DFT results

Task: estimate the DFT-PBEsol result for open-framework elemental silicon (Si24) (Cmcm, No. 63) (uniaxially strained by +1.6% along [010]) (remark: without LO-TO splitting).
Answer: highest zone-center phonon 517 cm⁻¹
In experiments on unstrained Si (diamond cubic, Fd-3m), the highest zone-centre phonon is 520.4 cm⁻¹ (Raman spectroscopy).

Q: What does PET-OMat-S (machine-learned potential) give for NbWRu6Si4 (I4/mmm) (at 6 GPa) (remark: without LO-TO splitting)?
A: The highest zone-center phonon is 415 cm⁻¹.

Q: What does DFT-r2SCAN give for cubic magnesium dioxide (-1% equibiaxial strain in (001)) (remark: without LO-TO splitting)?
A: The highest zone-center phonon is 917 cm⁻¹.

Q: What does r²SCAN+D3(BJ) give for Nb1 S8 Ta2 Ti1 (Pmm2, No. 25) (remark: without LO-TO splitting)?
A: The highest zone-center phonon is 402 cm⁻¹.

Q: What does DFT-r2SCAN give for Al1 In1 Mg1 Te4 (I4̄, No. 82) (uniaxially strained by +1% along [100]) (remark: without LO-TO splitting)?
A: The highest zone-center phonon is 317 cm⁻¹.

Task: estimate the DFT-PBEsol result for ordered Cd₀.₂₅Hg₀.₂₅Zn₀.₅Se (P3m1, No. 156) ([112̄0]–[11̄00] shear strain: +4.5%) (remark: without LO-TO splitting).
Answer: highest zone-center phonon 223 cm⁻¹

Q: What does DFT-PBEsol give for Be1 Mg1 Te4 Zn2 (R3m, No. 160) (remark: without LO-TO splitting)?
A: The highest zone-center phonon is 468 cm⁻¹.

Q: What does DFT-PBEsol give for Ir3 Si1 (P4/mmm, No. 123) (remark: without LO-TO splitting)?
A: The highest zone-center phonon is 382 cm⁻¹.

Task: estimate the DFT-PBEsol result for B2 Ge1 Mg1 N4 (I4̄2m, No. 121) (uniaxially strained by -2.4% along [100]) (remark: without LO-TO splitting).
Answer: highest zone-center phonon 929 cm⁻¹

Task: estimate the DFT-PBEsol result for Ag4 Bi1 Sn1 (F4̄3m, No. 216) (remark: without LO-TO splitting).
Answer: highest zone-center phonon 223 cm⁻¹

Q: What does DFT-PBEsol give for Ag2Co5 (I4/mmm) (remark: without LO-TO splitting)?
A: The highest zone-center phonon is 263 cm⁻¹.

Task: estimate the PET-OMAD-S (machine-learned potential) result for rock-salt caesium bromide (Fm3̄m, No. 225) (remark: without LO-TO splitting).
Answer: highest zone-center phonon 71 cm⁻¹
Experiment gives CsBr (Pm-3m) a highest zone-centre phonon of 76.39 cm⁻¹ (measured phonon dispersion).

Task: estimate the rVV10 result for Sb4S3SeTe2 (R3m) (+5.4% shear strain between [11-20] and [1-100]) (remark: without LO-TO splitting).
Answer: highest zone-center phonon 245 cm⁻¹

Task: estimate the HSE06+D3 result for Au1 P1 S2 (Cm, No. 8) (+2.4% [001] uniaxial strain, lateral dimensions fixed) (remark: without LO-TO splitting).
Answer: highest zone-center phonon 694 cm⁻¹

Task: estimate the MACE-MPA-0 (machine-learned potential) result for Mg1 Na1 Sb1 (F4̄3m, No. 216) (remark: without LO-TO splitting).
Answer: highest zone-center phonon 203 cm⁻¹

Task: estimate the DFT-HSE06 result for hexagonal gadolinium sesquioxide (P3̄m1, No. 164) (biaxially strained by -3.6% in the (101̄0) plane, cell otherwise fixed) (remark: without LO-TO splitting).
Answer: highest zone-center phonon 525 cm⁻¹
Experimentally, unstrained Gd2O3 (Ia-3) has a highest zone-centre phonon of 569 cm⁻¹ (powder, Raman).

Task: estimate the DFT-r2SCAN result for ordered In₀.₂₅Ga₀.₇₅P₀.₂₅Sb₀.₇₅ (Cm, No. 8) (remark: without LO-TO splitting).
Answer: highest zone-center phonon 246 cm⁻¹

Q: What does DFT-PBEsol give for ordered Mg₀.₇₅Zn₀.₂₅O (Imm2, No. 44) (12 GPa) (remark: without LO-TO splitting)?
A: The highest zone-center phonon is 606 cm⁻¹.

Q: What does DFT-r2SCAN give for Ga4 Hg1 Sb4 Te1 (R3m, No. 160) (uniaxially strained by +1% along [112̄0]) (remark: doubtful: differences from other cells or methods may come from unequal k-meshes, smearings or other settings; without LO-TO splitting)?
A: The highest zone-center phonon is 221 cm⁻¹.

Task: estimate the DFT-r2SCAN result for Pb1 Si1 Sn2 (I4̄2d, No. 122) (uniaxially strained by +2% along [110]) (remark: without LO-TO splitting).
Answer: highest zone-center phonon 318 cm⁻¹

Task: estimate the DFT-r2SCAN result for Ba2AuP (R-3m) (remark: without LO-TO splitting).
Answer: highest zone-center phonon 197 cm⁻¹

Q: What does PET-OMat-S (machine-learned potential) give for Co1 F6 Rh1 (R3̄, No. 148) (remark: without LO-TO splitting)?
A: The highest zone-center phonon is 536 cm⁻¹.

Q: What does DFT-r2SCAN give for Ga5 Rh4 Ru1 (P4/mmm, No. 123) (remark: without LO-TO splitting)?
A: The highest zone-center phonon is 253 cm⁻¹.

Q: What does DFT (LDA) give for Ag1 Cs1 Se1 (P4/nmm, No. 129) (remark: without LO-TO splitting)?
A: The highest zone-center phonon is 146 cm⁻¹.

Task: estimate the DFT-PBEsol result for Ag1 Cd2 Ga1 Se4 (I4̄2m, No. 121) (remark: without LO-TO splitting).
Answer: highest zone-center phonon 234 cm⁻¹

Task: estimate the DFT-PBEsol result for MnP-type palladium monosilicide (Pnma, No. 62) (-1.2% equibiaxial strain in (100)) (remark: without LO-TO splitting).
Answer: highest zone-center phonon 390 cm⁻¹

Task: estimate the PET-OMAD-S (machine-learned potential) result for Ca1 Mo1 S4 (I4₁/a, No. 88) (remark: without LO-TO splitting).
Answer: highest zone-center phonon 481 cm⁻¹

Task: estimate the PET-OMAD-S (machine-learned potential) result for C2 Ga1 Mo3 (P6₃/mmc, No. 194) (remark: without LO-TO splitting).
Answer: highest zone-center phonon 662 cm⁻¹

Q: What does DFT-r2SCAN give for Rh3 Sn1 (I4/mmm, No. 139) (-2% equibiaxial strain in (100)) (remark: without LO-TO splitting)?
A: The highest zone-center phonon is 233 cm⁻¹.

Task: estimate the DFT-HSE06 result for Nb1 S4 Y1 (P2/c, No. 13) (in the LaNbS₄ lattice) (remark: without LO-TO splitting).
Answer: highest zone-center phonon 407 cm⁻¹

Task: estimate the SevenNet-0 (machine-learned potential) result for Ba1 Pt2 Sc1 Zn1 (I4̄m2, No. 119) (remark: without LO-TO splitting).
Answer: highest zone-center phonon 199 cm⁻¹

Q: What does DFT-PBEsol give for In3 Pd2 (P3̄m1, No. 164) (uniaxially strained by -2% along [112̄0]) (remark: doubtful: the k-mesh, or the interpolation on it, may be too coarse; without LO-TO splitting)?
A: The highest zone-center phonon is 184 cm⁻¹.